Computed values

Within PBE+D3(BJ), Bi1 Sb1 Te3 (R3m, rhombohedral) is found to have a mean atomic volume of 32.6 Å^3/atom. Within PET-OMAD-S (machine-learned potential), Ge7 Si5 (P3, trigonal) is found to have a bulk modulus K of 73 GPa. Within PBE+D3(BJ), bayerite H3AlO3 (-2% biaxial strain in the (100) plane) is found to have a m_e* of 0.43 mₑ. Within SCAN, ordered Ge0.5Si0.5O2 (P21, monoclinic) (remark: doubtful: it includes the strain energy of another functional's geometry) is found to have a formation energy of -2.41 eV/atom. Within r²SCAN, Ge2 O7 Sn1 Zn1 (C2, monoclinic) is found to have an average of the 4 shortest interatomic distances from the Zn site of 2.054 Å. Within GGA-PBE, a nanosheet of Te2 W1 (+1.6% biaxial strain in its plane) is found to have an ionisation energy of 4.77 eV. ordered Ga0.5Al0.5Sb (P-4m2, tetragonal) was studied in GGA-PBEsol, where its theoretical E_gap equals 0.59 eV. CsRbPt3S4 (Cmmm) was studied in MACE-MPA-0+D3(BJ) (machine-learned potential), where its mean atomic volume equals 24.2 Å^3/atom. B1 N1 (F-43m, cubic) was studied in LDA, where its formation energy equals -1.85 eV/atom. Experimentally, B1 N1 (F-43m) has a formation enthalpy of -266.9 kJ/mol, or -1.383 eV/atom (powder, 298.15 K, fluorine bomb calorimetry). Within GGA-PBE, ScNbVMo (Pm) (+1.5% uniaxial strain along [100]) is found to have a near-Fermi-level density of states (DOS, window half-width ≈ 0.2 eV) of 1.309 states/eV per atom, an average band velocity magnitude at E_F of 2.748 10⁵ m/s, an E_strained − E_unstrained of 1.043 meV per atom and an axial stress under uniaxial loading (tensile positive) of 1.148 GPa. Ba1 O6 Pb1 Zr2 (Cm, monoclinic) (-2.25% biaxial strain in the (100) plane) was studied in SevenNet-l3i5 (machine-learned potential), where its mean atomic volume equals 14.9 Å^3/atom. Within r²SCAN, Si4 Ti2 V1 Zr1 (Pmmm, orthorhombic) is found to have a unit-cell parameter a of 3.608 Å, a lattice parameter b of 4.349 Å, a c-axis length of 7.589 Å, a ρ of 4.884 g cm⁻³, a mean nearest-neighbour distance of 2.581 Å and a shortest Si–neighbor distance in the first coordination shell of 2.535 Å.